{"formula": "Sb2Te3", "sg": "R-3m", "case": "+1% biaxial strain in the (0001) plane", "experiment": "unstrained Sb2Te3 (R-3m): volume = 31.24 Å³/atom (diffraction)", "xc": "r2SCAN+D4", "volume [Å³/atom]": 33.3}
{"formula": "monoclinic Cu2SnS3", "sg": "Cc, no. 9", "case": "-1.2% equibiaxial strain in (001)", "experiment": "unstrained Cu2SnS3 (Cc): volume = 20.06 Å³/atom (293 K, diffraction)", "xc": "WC", "volume [Å³/atom]": 19.6}
{"formula": "orthorhombic InGaPSb", "sg": "Pmm2, no. 25", "case": "+1% equibiaxial strain in (001)", "xc": "PBE+D3(BJ)", "energy relative to the unstrained cell [meV/atom]": 1.213, "mean in-plane stress, positive in tension [GPa]": 0.815}
{"formula": "Ga2AlNP2", "sg": "Imm2", "xc": "PBE", "electron effective mass [m_e]": 0.10}